Nd3FeGaS7 (P63): theory against experiment

Volume. Calculations give 22.03 Å³/atom with r2SCAN. Experiment gives 21.49 Å³/atom (293 K, diffraction).